Task: estimate the r2SCAN+rVV10 result for Cd14TiTe16 (space group P-42m, no. 111).
Answer: enthalpy of formation -0.51 eV/atom

Task: estimate the HSE06+D3 result for Hg2InGa2AlS8 (space group P-4, no. 81).
Answer: net magnetic moment μ 0.00 μB/atom

Task: estimate the DFT-r2SCAN result for a (105) slab of HfTi2N2 (space group Immm, no. 71).
Answer: work function 3.12 eV

Task: estimate the DFT (LDA) result for MgHf7C4N4 (space group R3m, no. 160).
Answer: net magnetic moment μ 0.00 μB/atom

Task: estimate the DFT-r2SCAN result for Cu8Ni4Fe3AlS16 (space group P-4, no. 81) (remark: the magnetic order is undecided).
Answer: maximum on-site magnetic moment 3.36 μB, net magnetization 0.00 T, absolute spin polarisation at the Fermi level 0.00 % and min(E_non-FM) − EFM -101 meV per magnetic atom

Task: estimate the DFT-r2SCAN result for Ca3YRu4Ge2Si2 (space group P4mm).
Answer: V/N 20.1 Å3/atom

Q: What does DFT-PBEsol give for a (102) slab of Ac2NTe (space group P4/nmm, no. 129)?
A: The work function is 2.70 eV.

Task: estimate the DFT-r2SCAN result for the (100) surface of LuIr4B4 (space group P42/n) (remark: on (100), nearest to Ir and Lu).
Answer: E_ads(dissociated CH4, adjacent fragments, r2SCAN) 0.15 eV

Q: What does DFT-r2SCAN give for TaMo4C5 (space group P63/mmc)?
A: The calculated density is 9.87 g/cc, the formation energy with respect to competing phases is 39 meV/atom, the E_coh is 7.08 eV/atom and the DOS at the Fermi level is 0.26 per eV per atom.

Q: What does r2SCAN+rVV10 give for Tl2Al2W3MoO16 (space group P3m1, no. 156)?
A: The enthalpy of formation is -2.34 eV/atom.

Task: estimate the DFT-PBEsol result for CaLa6ThC10 (space group P2/m, no. 10).
Answer: calculated density 6.09 g/cc, formation energy with respect to competing phases 47 meV/atom and DOS at the Fermi level 0.42 per eV per atom

Q: What does r2SCAN+rVV10 give for BaLu2Se4 (space group Pnma)?
A: The enthalpy of formation is -2.25 eV/atom.

Q: What does r2SCAN+rVV10 give for Al7As5S3 (space group Pmc21, no. 26)?
A: The V/N is 22.8 Å3/atom.

Task: estimate the G₀W₀@r2SCAN result for KBa(NH)(NH2) (space group P21/m, no. 11).
Answer: one-shot GW band gap 2.95 eV

Task: estimate the DFT-r2SCAN result for Ca3AlAs3 (space group Pnma, no. 62).
Answer: elastic shear modulus 33 GPa and Young's modulus 81 GPa

Task: estimate the r2SCAN, against HSE06's band edges result for interstitial H in CaTa2O6 (space group Pmc21).
Answer: EC − ED 0.41 eV, acceptor charge transition level referenced to the VBM 4.12 eV, distance of the deepest charge transition level from the closer band edge 0.41 eV and defect formation energy of the +1 hydrogen interstitial at the valence band edge with respect to gaseous H2 -2.41 eV

Task: estimate the DFT-r2SCAN result for magnesium silicon diphosphide (space group P-4m2, no. 115).
Answer: net magnetic moment μ 0.00 μB/atom

Q: What does the study of a defect (r2SCAN+rVV10, along one configuration coordinate) give for the point defect Te_I in Cs2AgI3 (space group Pnma, no. 62)?
A: The width of the acceptor-related luminescence band at room temperature is 0.34 eV and the total Huang-Rhys (HR) factor of the defect centre is 41.6.

Task: estimate the HSE06+D3 result for CsRbLiGaAs2 (space group Cmce, no. 64).
Answer: enthalpy of formation -0.70 eV/atom

Task: estimate the DFT-HSE06 result for BeGeN2 (space group Pmc21, no. 26).
Answer: calculated min. direct gap 4.86 eV, calculated SOC-corrected band gap 4.86 eV, calculated density 4.99 g/cc and formation energy with respect to competing phases -152 meV/atom
Experiment gives BeGeN2 (Pmc21) a band gap of 4.9 eV (powder, diffuse reflectance).

Q: What does DFT-r2SCAN give for a (001) slab of Ta3Sb (space group P4/nmm, no. 129)?
A: The work function is 4.49 eV.

Task: estimate the r2SCAN+rVV10 result for RbB5C (space group P4/m).
Answer: incompressibility 154 GPa

Task: estimate the r2SCAN+rVV10 result for a (010) slab of AgMg3Pd(PO4)3 (space group C2/c, no. 15).
Answer: specific surface energy 0.97 J m⁻²

Q: What does DFT-r2SCAN give for Na2AgZn2TaO6 (space group C2/m, no. 12)?
A: The calculated bandgap energy is 1.72 eV.

Task: estimate the r2SCAN+rVV10 result for a (01-2) slab of Cs6Pb5InBr18 (space group P1, no. 1).
Answer: specific surface energy 0.23 J m⁻²

Q: What does DFT-HSE06 give for LaInTeO6 (space group P-31c)?
A: The calculated bandgap energy is 4.77 eV.

Task: estimate the DFT-r2SCAN result for Ba2TaO4 (space group I4/mmm, no. 139).
Answer: V/N 16.0 Å3/atom

Q: What does DFT-r2SCAN give for MgCoN (space group P42/mmc)?
A: The maximum on-site magnetic moment is 1.37 μB, the net magnetization is 0.00 T, the absolute spin polarisation at the Fermi level is 0.00 % and the min(E_non-FM) − EFM is -78 meV per magnetic atom.

Task: estimate the HSE06+D3 result for BSe (space group P-3m1).
Answer: V/N 15.6 Å3/atom

Q: What does DFT-PBEsol give for AcPdIn (space group P-62m)?
A: The enthalpy of formation is -0.77 eV/atom.

Task: estimate the DFT-r2SCAN result for Ni2GeSi3 (space group P-4m2, no. 115).
Answer: net magnetic moment μ 0.00 μB/atom

Q: What does r2SCAN+DMFT at 300 K with a fixed double counting give for YFe4P2 (space group P42/mnm) (double counting: fixed, kelvin: 300)?
A: The magnetic-ion contribution to the states at the poorer edge of the DMFT gap (0 if there is no gap or a wide band sets it) is 0.00 %.